Calculated properties

IrCoAl2 (P4/mmm), [001] axis strained by +3.6%, remaining dimensions unchanged
functional: DFT-PBE
density of electronic states g(E) within roughly 0.2 eV on either side of the Fermi level: 0.328 states/eV per atom
mean carrier speed at the Fermi energy: 4.282 10⁵ m/s
spin polarisation near the Fermi level: 47.30 %
largest on-site spin moment: 0.391 μB

Ni3Sn2Sb2 (C2/m), uniaxial strain ∥ [001]: +0.5%
functional: DFT-PBE
cell parameter a: 12.32 Å
unit-cell parameter b: 4.086 Å
c: 5.331 Å
mass density: 8.336 g/cc
average distance from each atom to its closest neighbor: 2.595 Å
shortest bond length from Sb to its first coordination sphere: 2.541 Å

ilmenite NaNbO3
functional: DFT-PBEsol
mass density: 4.252 g/cc
average distance from each atom to its closest neighbor: 1.986 Å
cell parameter a: 5.330 Å
c: 15.61 Å
average Nb-site bond length (6 nearest neighbors): 2.005 Å
measured: a = 5.335, c = 15.611 Å (powder, Powder X-ray Rietveld refinement); NaNbO3 (orthorhombic, Pbcm): density = 4.55 g/cm³

Ge5Si (P-62m)
functional: DFT (LDA)
wavenumber of the lowest-lying optical phonon at the Brillouin zone centre (negative if imaginary): 58.66 1/cm

Ga2PSb (P-4m2), P-4m2 order with 17% unlike pairs
functional: SevenNet-0 (machine-learned potential)
cell volume per atom: 24.8 Å³/atom

ReSeTe, nanosheet, lattice parameters set to WSeTe values
functional: DFT (LDA)
density of electronic states g(E) within roughly 0.2 eV on either side of the Fermi level: 0.349 states/eV per atom

ZnSiN2 (P3m1)
functional: MACE-MPA-0 (machine-learned potential)
VRH shear modulus G: 87.13 GPa
aggregate Young's modulus Y (VRH): 222.3 GPa
C11: 289.1 GPa
C12: 105.1 GPa
C13: 76.16 GPa
C33: 401.6 GPa

W3MoS8 (Imm2), +2% uniaxial strain along [100]
functional: PBE+D3(BJ)
calculated minimum direct band gap: 1.559 eV
measured: Mo0.25W0.75S2 (alloy, P63/mmc): optical gap = 1.9 eV (1 layer, reflectance contrast at room temperature)

SrCaPt3O8 (R3m)
functional: MACE-MPA-0 (machine-learned potential)
wavenumber of the lowest-lying optical phonon at the Brillouin zone centre (negative if imaginary): 119.0 1/cm

Pb2PNbO6 (Pmm2)
functional: B3LYP
remark: doubtful: the step to a band edge, which was taken from another method's bands, may not hold here
calculated minimum direct band gap: 2.080 eV

InGaAsSb (Pm), applied [100]–[010] shear of +1.5%
functional: DFT-PBE
energy difference ΔE with respect to the unstrained lattice: 0.488 meV/atom
stress in shear: 0.380 GPa

Tl2Ba2CuO6 (I4/mmm), +0.75% biaxial strain in the (100) plane
functional: MACE-MPA-0 (machine-learned potential)
cell volume per atom: 16.9 Å³/atom
measured: unstrained Tl2Ba2CuO6 (Cmce): volume = 15.87 Å³/atom (diffraction)

Cu2NiSn (Pm), applied [001]–[010] shear of +3%
functional: LDA (VWN)
calculated band gap E_g: 0.00 eV

GaAlNAs (Pmm2)
functional: DFT-PBE
density of electronic states g(E) within roughly 0.2 eV on either side of the Fermi level: 0.162 states/eV per atom
mean carrier speed at the Fermi energy: 4.706 10⁵ m/s

ordered Sn0.5Si0.5C (P6_3mc), lattice parameters set to PbSiC2 values
functional: GW (G0W0@PBE)
calculated band gap E_g: 2.09 eV

ordered In0.2Al0.8Sb (R3m)
functional: MACE-MPA-0 (machine-learned potential)
C44: 19.85 GPa
polycrystalline Poisson's ratio ν (Hill average): 0.298
empirically estimated Vickers hardness: 3.442 GPa
polycrystalline longitudinal sound velocity: 4.223 km/s
transverse acoustic velocity v_T in polycrystalline form: 2.264 km/s
Debye temperature derived from elastic moduli: 239.5 K